Q: What does PBEsol give for SrZnO2 (strontium zinc oxide) in R-3m ((10-10) plane strained biaxially by -2%)?
A: The average volume per atom is 18.2 Å³/atom.
In experiments on unstrained SrZnO2 (Pnma), the volume is 13.90 Å³/atom (diffraction).

Task: estimate the MACE-MPA-0 (machine-learned potential) result for Co2MgGe in P4/mmm.
Answer: elastic modulus C44 90.55 GPa, Poisson's ratio νH in the Hill approximation 0.279, polycrystalline longitudinal elastic wave velocity vl 5.776 km/s, polycrystalline shear wave velocity 3.197 km/s and θD from elastic constants 458.2 K

Q: What does r2SCAN give for Ru3Pt5Co2Si5 in R3m?
A: The DOS within ~0.4 eV of EF is 0.818 states/eV per atom.

Task: estimate the PBEsol+DMFT result for Cu2Ni2IrCo in C2/m.
Answer: max. long-lived d moment (PM state) 1.215 μ_B, largest unscreened (instantaneous) d-shell local moment 1.713 μ_B and m*/m_band 2.308

Task: estimate the PBEsol result for MoTa3C4 in R-3m.
Answer: bulk modulus B 347 GPa

Q: What does PBEsol give for CuSc2 in I4/mmm?
A: The DOS within ~0.2 eV of EF is 1.536 states/eV per atom, the average vF is 1.957 10⁵ m/s, the Hill-averaged shear modulus GH is 35.06 GPa, the VRH Young's modulus is 90.84 GPa, the elastic modulus C11 is 110.8 GPa and the elastic modulus C12 is 57.83 GPa.

Task: estimate the PBEsol result for Pb2BiSbTe5 in P1.
Answer: enthalpy of formation -0.20 eV per atom

Task: estimate the HSE06 result for Re5Ta4Ti in P4/mmm.
Answer: bulk modulus B 292 GPa

Q: What does PET-MAD-S 1.6 (machine-learned potential) give for CaTcF6 in P312?
A: The average volume per atom is 14.6 Å³/atom.

Task: estimate the PBEsol result for Ac2SH4 in R-3m.
Answer: average volume per atom 15.9 Å³/atom

Task: estimate the r2SCAN result for In4GeP2Te in I-42m.
Answer: average volume per atom 29.0 Å³/atom

Task: estimate the PET-MAD-S 1.6 (machine-learned potential) result for Sn3HgPb2S6 in C2/m.
Answer: bulk modulus B 31 GPa

Q: What does r2SCAN give for MgSbS2I in C2/m?
A: The enthalpy of formation is -0.91 eV per atom.

Task: estimate the PBEsol result for FeLuSrBaO6 in F-43m (remark: doubtful: the gap is so narrow that the bands may be inverted).
Answer: directionally averaged hole effective mass (harmonic mean) 1.519 m_0

Q: What does HSE06+D3 give for SbAlBr6 in C2/m?
A: The average distance from the Br site to its first coordination shell is 2.374 angstrom.

Task: estimate the PBEsol result for Cu3PtMg4 in P4/mmm.
Answer: enthalpy of formation -0.26 eV per atom